* Hg₄SSe₂Te in I4̄2m: SCAN+rVV10 (remark: doubtful: it includes the strain energy of another functional's geometry) formation energy per atom -0.15 eV/atom
* Ba₂InO₃Br in P4/nmm: optB88-vdW (remark: doubtful: it includes the strain energy of another functional's geometry) formation energy per atom -2.63 eV/atom
* MgHg₂S₃ (magnesium mercury sulfide) in Cc: PBEsol (remark: doubtful: it relaxed to a cell whose proportions differ from the given one's by over 8%) V/N 24.3 Å³ per atom
* intermetallic Co₃GaAl₂In in C2/m, -3% biaxial strain in the (001) plane: r2SCAN density of states N(E) averaged over approximately E_F ± 0.2 eV 0.381 states/eV per atom, DOS spin polarization near E_F 24.61 %, maximum site-projected spin moment 0.569 μB
* Ta in Fd-3m: HSEsol calculated VBM–CBM gap 0.00 eV [lab value: Ta (phase not stated): band gap = 0 eV (a metal, no gap)]
* AgSn in P4mm: LDA formation energy per atom 0.10 eV/atom
* Cd₃SbI₃ in Pm: LDA (remark: doubtful: it includes the strain energy of another functional's geometry) formation energy per atom -0.51 eV/atom
* FrCsAu₆Se₄ (francium cesium gold selenide) in C2/m, +2.4% biaxial strain in the (010) plane: r2SCAN (remark: doubtful: it relaxed to a cell whose proportions differ from the given one's by over 8%) V/N 32.7 Å³ per atom
* C₄H₄N₂O₃ in P1̄: HSE06+D3 maximum first-shell N–neighbour separation r_max 1.032 Å
* C₁₂H₁₂N₂Te₂ in P1̄, at 4 GPa: r2SCAN+rVV10 directional harmonic mean hole mass ⟨1/m_h*⟩⁻¹ 0.788 m_0
* W2Ir4CuNi in P4/nmm, -1.5% biaxial strain in the (001) plane: r2SCAN density of states N(E) averaged over approximately E_F ± 0.4 eV 0.635 states/eV per atom, ΔE vs. the undeformed cell 7.635 meV per atom, average in-plane normal stress (+ tensile, − compressive) -6.022 GPa
* NaRuO₃ (sodium ruthenium oxide) in R3̄c: mTASK (remark: not the ground state; doubtful) maximum site-projected spin moment 1.760 μB
* intermetallic Co₃Pt in I4/mmm, -4.5% uniaxial strain along [001]: PBEsol axial stress under uniaxial loading (tensile positive) -8.642 GPa
* IrO₃ (iridium oxide) in R3̄c, -1% biaxial strain in the (11-20) plane: r2SCAN V/N 10.6 Å³ per atom
* ordered Sn₀.₅Si₀.₅P in I4̄2d: PBEsol density of states N(E) averaged over approximately E_F ± 0.2 eV 0.120 states/eV per atom
* β-O in R-3m: HSE12 (remark: doubtful) electron band mass 2.82 m_0
* VZrPtSe₆ (vanadium zirconium platinum selenide) in P3m1: rev-vdW-DF2 density of states N(E) averaged over approximately E_F ± 0.2 eV 0.380 states/eV per atom, DOS spin polarization near E_F 63.19 %, maximum site-projected spin moment 1.366 μB
* Sr2Fe2OSe2F2 in I4/mmm, no spin: BEEF-vdW (remark: doubtful: it includes the strain energy of another functional's geometry) energy difference E − E(FM start) 942.5 meV per Fe atom
* Hf2TiN in Cmmm: MS1 formation energy per atom -0.84 eV/atom
* gamma''-NbNi₃ in I4/mmm, -1% uniaxial strain along [001]: r2SCAN V/N 12.0 Å³ per atom [lab value: unstrained NbNi3 (I4/mmm): volume = 12.14 Å³/atom (diffraction)]
* ordered In₀.₄Ga₀.₆Sb in Cm: PBEsol V/N 30.9 Å³ per atom
* intermetallic IrCo₅Ag₂ in Amm2, -1% uniaxial strain along [001]: HISS magnetic moment per atom 1.34 μB/atom
* intermetallic Zr₂TiBi in Cmcm: PET-MAD-S 1.6 (machine-learned potential) (remark: doubtful: it relaxed to a cell whose proportions differ from the given one's by over 8%) V/N 23.0 Å³ per atom
* ordered Mo₀.₅W₀.₅B₂ in R3̄m, R-3m order with 14% unlike pairs: PBEsol density of states N(E) averaged over approximately E_F ± 0.4 eV 0.284 states/eV per atom